NaC3H2O3N3·H2O (P-1): calculated and measured properties

Band gap: expt.: 5.06 eV (optical gap, powder, UV/Vis absorption edge) | calculated: r2SCAN+D3(BJ) 5.07 eV; HSE06 6.09 eV; PBE+D3(BJ) 4.58 eV; r2SCAN+rVV10 5.16 eV; RPBE+D3 4.68 eV; HSE06@PBE 6.23 eV
Volume: expt.: 9.97 Å³/atom (296 K, diffraction) | calculated: PBE+D3(BJ) 9.868 Å³/atom; r2SCAN+rVV10 9.44 Å³/atom; PET-MAD-S 1.6+D3(BJ) (machine-learned potential) 9.537 Å³/atom